α-PbO (space group P4/nmm) by DD-PBE0 → calculated smallest direct gap 3.293 eV [measured: smallest direct gap = 2.84 eV (300 K, optical absorption)]
ZrTi₂Ni₃Si₃ (space group #156), +1.5% biaxial strain parallel to (0001) by DFT (r2SCAN) → calculated smallest direct gap 1.177 eV
PbSiO₄ (space group #65), fixed SnSiO₄ cell by DFT-PBEsol → calculated smallest direct gap 0.957 eV
Sr2Cd3O5 (space group Immm), on the lattice of Sr2Zn3O5 by HISS (remark: doubtful) → calculated smallest direct gap 1.631 eV
Mg₄GeTe₃S₂ (space group #8) by HSE12s → calculated smallest direct gap 1.108 eV
CoBiS (space group #31), +2.25% biaxial strain parallel to (010) by hybrid DFT (HSE06) (remark: doubtful) → calculated smallest direct gap 0.682 eV
Ge₂SnS₂Se₄ (space group #156) by HISS → calculated smallest direct gap 1.213 eV
Mg₆CdZnSe₈ (space group #123), fixed Mg₆CdZnS₈ cell by hybrid DFT (HSE06) → calculated smallest direct gap 1.019 eV
SrThBr6 (space group R-3), +1% biaxial strain in the (0001) plane by B1WC → calculated smallest direct gap 5.508 eV
MgZn₄Se₂Te₃ (space group #160) by OFR2 → calculated smallest direct gap 0.903 eV
LiIrSe₂ (space group #164) by TASK → calculated smallest direct gap 1.530 eV
BaMg₂PAs (space group #156) by rSCAN → calculated smallest direct gap 2.029 eV
CdSc₂SeTe₃ (space group #1) by revM06 → calculated smallest direct gap 4.099 eV
Ba4CaTe5 (space group I4/mmm), +2.4% biaxial strain in the (110) plane, other dimensions held by DFT-PBEsol → calculated smallest direct gap 1.478 eV
ferruccite (sodium tetrafluoroborate), under 3 GPa pressure by hybrid DFT (HSE06) → calculated smallest direct gap 11.02 eV
HfAuAl (space group F-43m) by hybrid DFT (HSE06) → calculated smallest direct gap 1.136 eV
LaSeCl (space group #62), fixed LaTeCl cell by DD-r2SCANH → calculated smallest direct gap 3.005 eV
Rb₃ClBr₂ (space group #164) by DFT (r2SCAN) → calculated smallest direct gap 4.969 eV
Sr₃Sc₂O₆ (space group #139) by GW (G₀W₀@r2SCAN) → calculated smallest direct gap 4.075 eV
ordered Ge₀.₅Si₀.₅C (space group #160) by hybrid DFT (HSE06) → calculated smallest direct gap 2.951 eV
t-hafnium oxide, +3% biaxial strain parallel to (110) by v2-sregTM → calculated smallest direct gap 4.692 eV [measured: unstrained HfO2 (monoclinic, P21/c): smallest direct gap = 5.61 eV (powder, 300 K, diffuse reflectance)]
Rb2NaLiTe2 (space group P-4m2) by GW (G₀W₀@HSE06) → calculated smallest direct gap 3.979 eV
LiInS₂ (lithium thioindate) (space group #141) by DFT-PBEsol → calculated smallest direct gap 1.545 eV [measured: LiInS2 (orthorhombic wurtzite-type (beta-NaFeO2 type), Pna21): band gap = 3.72 eV (single crystal, 80 K, optical absorption edge)]
InGaZnO₄ (IGZO) (space group #160), sheared by +3% between the [0001] and [112̄0] axes by hybrid DFT (HSE06) → calculated smallest direct gap 2.943 eV [measured: unstrained InGaZnO4 (R-3m): band gap = 3.27 eV (powder, optical gap)]
marcasite-type iron diselenide (space group #58), under 2 GPa pressure by TPSSh → calculated smallest direct gap 1.895 eV
ordered Ge₀.₆₂₅Si₀.₃₇₅ (space group #6), +3.6% biaxial strain in (001), no Poisson relaxation by hybrid DFT (HSE06) (remark: doubtful) → calculated smallest direct gap 0.598 eV
PbCd₃S₄ (space group #8), +1% biaxial strain parallel to (100) by r2SCANh → calculated smallest direct gap 2.738 eV
CuInSSe (space group #24), -2.25% uniaxial deformation along [001], cell otherwise fixed by r2SCAN+SOC → calculated smallest direct gap 0.231 eV [measured: unstrained CuInSSe (alloy, I-42d): band gap = 1.2 eV]
ZrTeS₄ (space group #10) by r2SCAN+D3(BJ) → calculated smallest direct gap 1.242 eV
Mg₂CdZnSe₄ (space group #115) by TM → calculated smallest direct gap 1.899 eV
BaSrZn₃O₅ (space group #38) by DFT (r2SCAN) → calculated smallest direct gap 0.813 eV
Sr₄MgCdP₂As₂ (space group #6) by hybrid DFT (HSE06) → calculated smallest direct gap 1.604 eV, hole mass (harmonic mean over directions) 0.330 m_e